Simulation summary

- dicesium telluride (P6₃/mmc, #194): GGA-PBEsol Voigt–Reuss–Hill shear modulus 6.63 GPa, isotropic Young's modulus in the Voigt–Reuss–Hill (VRH) scheme 17.14 GPa, elastic stiffness coefficient c11 27.56 GPa, elastic stiffness coefficient c12 18.23 GPa, elastic stiffness coefficient c13 4.26 GPa
- PdNi₃ (P4/mmm, #123): PET-OMat-S (machine-learned potential) Voigt–Reuss–Hill shear modulus 76.31 GPa, isotropic Young's modulus in the Voigt–Reuss–Hill (VRH) scheme 202.1 GPa, elastic stiffness coefficient c11 303.2 GPa, elastic stiffness coefficient c12 112.0 GPa, elastic stiffness coefficient c13 166.3 GPa, elastic stiffness coefficient c33 229.7 GPa
- CdMn₂SnO₆ (P3̄m1, #164): PET-OMat-S (machine-learned potential) Voigt–Reuss–Hill shear modulus 44.46 GPa, isotropic Young's modulus in the Voigt–Reuss–Hill (VRH) scheme 120.6 GPa, elastic stiffness coefficient c11 180.6 GPa, elastic stiffness coefficient c12 110.5 GPa, elastic stiffness coefficient c13 109.7 GPa, elastic stiffness coefficient c33 246.8 GPa
- Sc2Se2Te (I-4m2): SevenNet-0 (machine-learned potential) (remark: doubtful: the cell is unstable against strain in DFT) Voigt–Reuss–Hill shear modulus 14.52 GPa, isotropic Young's modulus in the Voigt–Reuss–Hill (VRH) scheme 39.89 GPa, elastic stiffness coefficient c11 76.43 GPa, elastic stiffness coefficient c12 32.82 GPa, elastic stiffness coefficient c13 41.81 GPa, elastic stiffness coefficient c33 90.86 GPa
- Fe₃CoMn₂ (P3m1, #156): PET-OMat-S (machine-learned potential) Voigt–Reuss–Hill shear modulus 116.4 GPa, isotropic Young's modulus in the Voigt–Reuss–Hill (VRH) scheme 283.3 GPa, elastic stiffness coefficient c11 336.1 GPa, elastic stiffness coefficient c12 93.80 GPa, elastic stiffness coefficient c13 69.63 GPa, elastic stiffness coefficient c33 363.0 GPa
- Al₇P₆As (Cm, #8): PET-MAD-S 1.6 (machine-learned potential) Voigt–Reuss–Hill shear modulus 46.63 GPa, isotropic Young's modulus in the Voigt–Reuss–Hill (VRH) scheme 116.6 GPa, ν (Hill average) 0.251, theoretical Vickers hardness (H_v, empirical model) 7.040 GPa, aggregate compressional wave velocity V_P 7.401 km/s, v_t (polycrystal) 4.269 km/s
- Cs₂GeCl₃I₃ (R3m, #160): SevenNet-l3i5+D3(BJ) (machine-learned potential) Voigt–Reuss–Hill shear modulus 4.83 GPa, isotropic Young's modulus in the Voigt–Reuss–Hill (VRH) scheme 12.89 GPa, elastic stiffness coefficient c11 22.02 GPa, elastic stiffness coefficient c12 11.16 GPa, elastic stiffness coefficient c13 7.72 GPa, elastic stiffness coefficient c33 20.65 GPa
- GeSi3 (P2/m): GFN1-xTB (tight binding) Voigt–Reuss–Hill shear modulus 42.51 GPa, isotropic Young's modulus in the Voigt–Reuss–Hill (VRH) scheme 108.7 GPa, ν (Hill average) 0.278, theoretical Vickers hardness (H_v, empirical model) 6.419 GPa, aggregate compressional wave velocity V_P 6.917 km/s, v_t (polycrystal) 3.834 km/s
- PtSn₂Nb₂S₁₀ (Cm, #8): PET-OMAD-S+D3(BJ) (machine-learned potential) Voigt–Reuss–Hill shear modulus 24.99 GPa, isotropic Young's modulus in the Voigt–Reuss–Hill (VRH) scheme 63.36 GPa
- cadmium(II) telluride (P6₄22, #181): GGA-PBEsol Voigt–Reuss–Hill shear modulus 17.34 GPa, isotropic Young's modulus in the Voigt–Reuss–Hill (VRH) scheme 46.36 GPa, ν (Hill average) 0.337, aggregate compressional wave velocity V_P 3.276 km/s, v_t (polycrystal) 1.626 km/s, Debye temperature from elastic constants 174.1 K; vs experimental value: CdTe (F-43m): shear modulus = 14.2 GPa, Young's modulus = 37.3 GPa, Debye temperature = 162 K; CdTe (zincblende, F-43m): Poisson's ratio = 0.41, longitudinal speed of sound = 3.4 km/s (300 K), transverse speed of sound = 1.7 km/s (300 K)
- cubic calcium titanium trioxide: GGA-PBEsol Voigt–Reuss–Hill shear modulus 110.8 GPa, isotropic Young's modulus in the Voigt–Reuss–Hill (VRH) scheme 278.2 GPa, elastic stiffness coefficient c11 366.3 GPa, elastic stiffness coefficient c12 100.9 GPa, elastic stiffness coefficient c44 98.21 GPa; vs experimental value: CaTiO3 (perovskite, Pnma): shear modulus = 104 GPa (isotropic aggregate value)
- Co₄NiGe₁₀ (I4/mmm, #139): SevenNet-l3i5 (machine-learned potential) Voigt–Reuss–Hill shear modulus 21.16 GPa, isotropic Young's modulus in the Voigt–Reuss–Hill (VRH) scheme 59.84 GPa, elastic stiffness coefficient c11 147.6 GPa, elastic stiffness coefficient c12 95.02 GPa, elastic stiffness coefficient c13 105.1 GPa, elastic stiffness coefficient c33 139.5 GPa
- alpha-quartz SiO2 (P3221): BKS (force field) Voigt–Reuss–Hill shear modulus 41.34 GPa, isotropic Young's modulus in the Voigt–Reuss–Hill (VRH) scheme 92.68 GPa, relative energy E_rel (reference: P3121 structure) 0.00 meV/atom, ν (Hill average) 0.121, aggregate compressional wave velocity V_P 6.056 km/s, v_t (polycrystal) 3.976 km/s; vs experimental value: shear modulus = 44.3 GPa (295 K, Voigt-Reuss-Hill average of measured elastic constants), Young's modulus = 76 GPa (quartz, single crystal, whisker, tensile along whisker axis), Poisson's ratio = 0.082 (trigonal, polycrystal, 293 K), longitudinal speed of sound = 5970 m/s (quartz, mean over crystal orientations), transverse speed of sound = 3.94 km/s (α-quartz)
- Ti₃PtAl₄ (Pm, #6): PET-OMAD-S (machine-learned potential) Voigt–Reuss–Hill shear modulus 58.32 GPa, isotropic Young's modulus in the Voigt–Reuss–Hill (VRH) scheme 151.3 GPa
- ordered Ga₁.₅In₁.₅N₂As (Cm, #8): PET-OMat-S (machine-learned potential) Voigt–Reuss–Hill shear modulus 45.31 GPa, isotropic Young's modulus in the Voigt–Reuss–Hill (VRH) scheme 116.9 GPa
- CaSrSn2O6 (Pmm2): GGA-PBE Voigt–Reuss–Hill shear modulus 64.49 GPa, isotropic Young's modulus in the Voigt–Reuss–Hill (VRH) scheme 165.1 GPa, ν (Hill average) 0.280, aggregate compressional wave velocity V_P 6.169 km/s, v_t (polycrystal) 3.410 km/s
- SnGe3Si2N8 (Pm): GGA-PBE Voigt–Reuss–Hill shear modulus 74.39 GPa, isotropic Young's modulus in the Voigt–Reuss–Hill (VRH) scheme 194.4 GPa, ν (Hill average) 0.307, theoretical Vickers hardness (H_v, empirical model) 11.23 GPa, aggregate compressional wave velocity V_P 7.500 km/s
- ordered Cd₀.₂Hg₀.₈Te (I4̄m2, #119): SevenNet-0+D3(BJ) (machine-learned potential) Voigt–Reuss–Hill shear modulus 7.15 GPa, isotropic Young's modulus in the Voigt–Reuss–Hill (VRH) scheme 20.25 GPa, elastic stiffness coefficient c11 52.04 GPa, elastic stiffness coefficient c12 30.14 GPa, elastic stiffness coefficient c13 37.24 GPa, elastic stiffness coefficient c33 44.88 GPa; vs experimental value: Cd0.2Hg0.8Te (alloy, F-43m): Young's modulus = 48.1 GPa (single crystal, (111) face, Bridgman-grown)
- Fe₇Co₃Pd₃Ni (P4mm, #99): MACE-MPA-0 (machine-learned potential) Voigt–Reuss–Hill shear modulus 64.41 GPa, isotropic Young's modulus in the Voigt–Reuss–Hill (VRH) scheme 171.7 GPa, elastic stiffness coefficient c11 244.7 GPa, elastic stiffness coefficient c12 99.51 GPa, elastic stiffness coefficient c13 162.7 GPa, elastic stiffness coefficient c33 207.3 GPa
- Rb₂NiO₂ (I4/mmm, #139): GGA-PBEsol Voigt–Reuss–Hill shear modulus 12.94 GPa, isotropic Young's modulus in the Voigt–Reuss–Hill (VRH) scheme 33.71 GPa, elastic stiffness coefficient c11 39.23 GPa, elastic stiffness coefficient c12 20.11 GPa, elastic stiffness coefficient c13 18.74 GPa, elastic stiffness coefficient c33 68.52 GPa
- HfNb₃O₈ (Pmmm, #47): MACE-MPA-0 (machine-learned potential) Voigt–Reuss–Hill shear modulus 71.66 GPa, isotropic Young's modulus in the Voigt–Reuss–Hill (VRH) scheme 193.7 GPa, ν (Hill average) 0.352, aggregate compressional wave velocity V_P 6.933 km/s, v_t (polycrystal) 3.317 km/s, Debye temperature from elastic constants 479.4 K
- spinel zinc indate (Fd3̄m, #227): SevenNet-0 (machine-learned potential) Voigt–Reuss–Hill shear modulus 47.90 GPa, isotropic Young's modulus in the Voigt–Reuss–Hill (VRH) scheme 128.5 GPa, elastic stiffness coefficient c11 184.3 GPa, elastic stiffness coefficient c12 110.7 GPa, elastic stiffness coefficient c44 57.10 GPa, ν (Hill average) 0.342
- ordered Cd₀.₂₅Zn₀.₇₅O (P4̄3m, #215): GGA-PBEsol Voigt–Reuss–Hill shear modulus 31.28 GPa, isotropic Young's modulus in the Voigt–Reuss–Hill (VRH) scheme 87.04 GPa, elastic stiffness coefficient c11 154.8 GPa, elastic stiffness coefficient c12 122.8 GPa, elastic stiffness coefficient c44 48.86 GPa
- ZrMoS₈ (P422, #89): SevenNet-l3i5 (machine-learned potential) Voigt–Reuss–Hill shear modulus 25.64 GPa, isotropic Young's modulus in the Voigt–Reuss–Hill (VRH) scheme 65.95 GPa, elastic stiffness coefficient c11 88.30 GPa, elastic stiffness coefficient c12 50.46 GPa, elastic stiffness coefficient c13 17.04 GPa, elastic stiffness coefficient c33 116.8 GPa
- ordered Ge₀.₅Si₀.₅O₂ (F4̄3m, #216): r²SCAN Voigt–Reuss–Hill shear modulus 43.80 GPa, isotropic Young's modulus in the Voigt–Reuss–Hill (VRH) scheme 119.0 GPa, elastic stiffness coefficient c11 171.0 GPa, elastic stiffness coefficient c12 124.7 GPa, elastic stiffness coefficient c44 67.01 GPa
- ordered InGa₀.₅Al₀.₅O₃ (R3, #146): MACE-MPA-0 (machine-learned potential) Voigt–Reuss–Hill shear modulus 79.49 GPa, isotropic Young's modulus in the Voigt–Reuss–Hill (VRH) scheme 207.8 GPa, elastic stiffness coefficient c11 314.4 GPa, elastic stiffness coefficient c12 152.3 GPa, elastic stiffness coefficient c13 109.7 GPa, elastic stiffness coefficient c33 262.8 GPa
- Co₅Pd₃ (Pm, #6): MEAM (force field) Voigt–Reuss–Hill shear modulus 98.33 GPa, isotropic Young's modulus in the Voigt–Reuss–Hill (VRH) scheme 259.2 GPa, ν (Hill average) 0.318, aggregate compressional wave velocity V_P 6.035 km/s, v_t (polycrystal) 3.118 km/s, Debye temperature from elastic constants 446.6 K
- Sn₂Ge₇Pb₃ (P3m1, #156): MACE-MPA-0 (machine-learned potential) Voigt–Reuss–Hill shear modulus 13.37 GPa, isotropic Young's modulus in the Voigt–Reuss–Hill (VRH) scheme 36.31 GPa, elastic stiffness coefficient c11 65.88 GPa, elastic stiffness coefficient c12 34.48 GPa, elastic stiffness coefficient c13 31.34 GPa, elastic stiffness coefficient c33 58.56 GPa
- SnPbSi₆ (R3m, #160): PET-OMAD-S (machine-learned potential) Voigt–Reuss–Hill shear modulus 31.77 GPa, isotropic Young's modulus in the Voigt–Reuss–Hill (VRH) scheme 82.48 GPa, elastic stiffness coefficient c11 114.3 GPa, elastic stiffness coefficient c12 49.20 GPa, elastic stiffness coefficient c13 40.80 GPa, elastic stiffness coefficient c33 122.4 GPa
- SnSi₃CGe₃ (R3m, #160): GFN1-xTB (tight binding) Voigt–Reuss–Hill shear modulus 26.73 GPa, isotropic Young's modulus in the Voigt–Reuss–Hill (VRH) scheme 73.02 GPa, elastic stiffness coefficient c11 132.0 GPa, elastic stiffness coefficient c12 61.86 GPa, elastic stiffness coefficient c13 73.24 GPa, elastic stiffness coefficient c33 138.0 GPa
- dicobalt phosphide (Fm3̄m, #225): MACE-MPA-0 (machine-learned potential) Voigt–Reuss–Hill shear modulus 100.6 GPa, isotropic Young's modulus in the Voigt–Reuss–Hill (VRH) scheme 259.8 GPa, elastic stiffness coefficient c11 382.7 GPa, elastic stiffness coefficient c12 120.1 GPa, elastic stiffness coefficient c44 84.08 GPa, ν (Hill average) 0.291
- KAgSiF6 (F-43m): PBE+D3(BJ) Voigt–Reuss–Hill shear modulus 13.88 GPa, isotropic Young's modulus in the Voigt–Reuss–Hill (VRH) scheme 37.97 GPa, elastic stiffness coefficient c11 83.05 GPa, elastic stiffness coefficient c12 30.52 GPa, elastic stiffness coefficient c44 8.79 GPa